Simulation summary

* spinel Y₂ZnS₄, neutral Y antisite on the Zn site (YZn), 28-atom cell: DFT-r2SCAN calculated largest eigenvalue gap in the neighborhood of the Fermi level 1.624 eV, calculated energy gap between occupied and unoccupied states 0.000 eV
* Mg₃F₂Br₄ in I4/mmm: DFT-r2SCAN calculated largest eigenvalue gap in the neighborhood of the Fermi level 3.970 eV, calculated energy gap between occupied and unoccupied states 3.970 eV
* B₆P₅As in Cm, substitutional S impurity at the P site (SP) (site 4 of 5), 1 in 15: rev-vdW-DF2 calculated largest eigenvalue gap in the neighborhood of the Fermi level 1.254 eV, calculated energy gap between occupied and unoccupied states 0.000 eV
* indium gallium arsenide InGaAs₂ in P3m1: DFT-HSE06 calculated largest eigenvalue gap in the neighborhood of the Fermi level 0.562 eV, calculated energy gap between occupied and unoccupied states 0.562 eV; vs experiment: Ga0.5In0.5As (alloy): band gap = 0.8 eV (polycrystal, 100 K, direct, n = 5e16 to 2.5e18 cm-3, photoconductivity)
* HfPtS2Se2 in Pm, neutral S-on-Pt antisite, 24-atom cell: HSE06@PBE calculated largest eigenvalue gap in the neighborhood of the Fermi level 1.196 eV, calculated energy gap between occupied and unoccupied states 1.196 eV
* hexagonal perovskite NaBa₃Ru₂O₉, substitutional La impurity at the Ba site (LaBa) (site 1 of 2), 1 in 6: DFT-HSE06 (remark: not the ground state; doubtful) calculated largest eigenvalue gap in the neighborhood of the Fermi level 0.920 eV
* HfGeO₄ (hafnium germanate) in I4₁/a, neutral O vacancy defect (VO), 24-atom cell: HSE06@PBE calculated largest eigenvalue gap in the neighborhood of the Fermi level 4.216 eV, calculated energy gap between occupied and unoccupied states 4.216 eV
* Sn3S2Se4 in P3m1: PBE+D3(BJ) calculated largest eigenvalue gap in the neighborhood of the Fermi level 0.604 eV, calculated energy gap between occupied and unoccupied states 0.604 eV
* ZnTe (zinc telluride) in I4̄m2, neutral Zn vacancy defect (VZn), under -1% of biaxial strain in the (001) plane, 32-atom cell: PBE0 (remark: doubtful: differences from other cells or methods may come from unequal k-meshes, smearings or other settings) calculated largest eigenvalue gap in the neighborhood of the Fermi level 1.636 eV, calculated energy gap between occupied and unoccupied states 0.596 eV, cell spin magnetic moment 2 Bohr magnetons, largest single-site spin moment (m_max) 0.168 Bohr magnetons; vs experiment: undoped ZnTe (F-43m): band gap = 2.26 eV (298 K)
* GeSi2 in P3m1: DFT (LDA) calculated largest eigenvalue gap in the neighborhood of the Fermi level 0.513 eV, calculated energy gap between occupied and unoccupied states 0.513 eV
* zinc aluminate spinel, substitutional Ga impurity at the Zn site (GaZn), 12.5% Ga: DFT-r2SCAN calculated largest eigenvalue gap in the neighborhood of the Fermi level 4.346 eV, calculated energy gap between occupied and unoccupied states 0.000 eV
* WSSe in P3̄m1, substitutional As impurity at the Se site (AsSe), 1 in 8: PBE+D3(BJ) calculated largest eigenvalue gap in the neighborhood of the Fermi level 0.628 eV, calculated energy gap between occupied and unoccupied states 0.000 eV; vs experiment: WSSe (P3m1): optical gap = 1.89 eV (film, 1 layer, 4 K, reflectance contrast and photoluminescence)
* K6Si2O7 in P21/c, neutral O vacancy (site 4 of 4), 30-atom cell: DFT-HSE06 calculated largest eigenvalue gap in the neighborhood of the Fermi level 3.268 eV, calculated energy gap between occupied and unoccupied states 3.268 eV
* willemite-II trisilicon tetranitride in I4̄3d, neutral Si vacancy defect (VSi), 28-atom cell: PBEsol0 calculated largest eigenvalue gap in the neighborhood of the Fermi level 2.986 eV, calculated energy gap between occupied and unoccupied states 2.107 eV, cell spin magnetic moment 4 Bohr magnetons, largest single-site spin moment (m_max) 0.529 Bohr magnetons; vs experiment: undoped Si3N4 (amorphous): band gap = 5.0 eV (stoichiometric)
* Zn3Al2S6 in R3: HSEsol calculated largest eigenvalue gap in the neighborhood of the Fermi level 3.767 eV, calculated energy gap between occupied and unoccupied states 3.767 eV
* silver gallium aluminum sulfide Ag₂GaAlS₄ in I4̄: HSE06@PBE calculated largest eigenvalue gap in the neighborhood of the Fermi level 2.627 eV, calculated energy gap between occupied and unoccupied states 2.627 eV
* chalcopyrite silver aluminum disulfide: HSE06@PBE calculated largest eigenvalue gap in the neighborhood of the Fermi level 3.161 eV, calculated energy gap between occupied and unoccupied states 3.161 eV; vs experiment: band gap = 3.19 eV (single crystal, 300 K, thermoreflectance)
* Ga₂TeSe, neutral Se antisite on the Te site (SeTe) in a sheet, 36-atom cell: DFT-HSE06 calculated largest eigenvalue gap in the neighborhood of the Fermi level 2.298 eV, calculated energy gap between occupied and unoccupied states 2.298 eV
* In₂Ga₂SSe₃ in P3m1, substitutional P impurity at the S site (PS), 1 in 4: PBE0+D4 calculated largest eigenvalue gap in the neighborhood of the Fermi level 0.829 eV, calculated energy gap between occupied and unoccupied states 0.000 eV
* indium gallium phosphide In₂Ga₅P₇ in Imm2, substitutional Hg impurity at the Ga site (HgGa) (site 1 of 3), 10% Hg: DFT-PBEsol calculated largest eigenvalue gap in the neighborhood of the Fermi level 0.829 eV, calculated energy gap between occupied and unoccupied states 0.000 eV
* Ge3Si3N8 in P-6: DFT-PBE calculated largest eigenvalue gap in the neighborhood of the Fermi level 3.133 eV, calculated energy gap between occupied and unoccupied states 3.133 eV
* scandium aluminum indium oxide ScAl₂InO₆ in R3, neutral Al vacancy defect (VAl) (site 1 of 2), 40-atom cell: MS2 calculated largest eigenvalue gap in the neighborhood of the Fermi level 2.860 eV, calculated energy gap between occupied and unoccupied states 0.576 eV
* LaAlO₃ (lanthanum aluminum oxide) in I4/mcm, substitutional Ba impurity at the La site (BaLa), 12.5% Ba: DFT (LDA) calculated largest eigenvalue gap in the neighborhood of the Fermi level 3.667 eV, calculated energy gap between occupied and unoccupied states 0.000 eV; vs experiment: undoped LaAlO3 (rhombohedral perovskite, R-3c): band gap = 5.5 eV (single crystal, 300 K, VUV optical absorption)
* Al2SiO5 in Pnnm, neutral O vacancy (site 2 of 4), 32-atom cell: HSE06@PBE calculated largest eigenvalue gap in the neighborhood of the Fermi level 5.126 eV, calculated energy gap between occupied and unoccupied states 5.126 eV; vs experiment: undoped Al2SiO5 (andalusite, Pnnm): band gap = 9.2 eV (300 K, normal-incidence specular reflectance)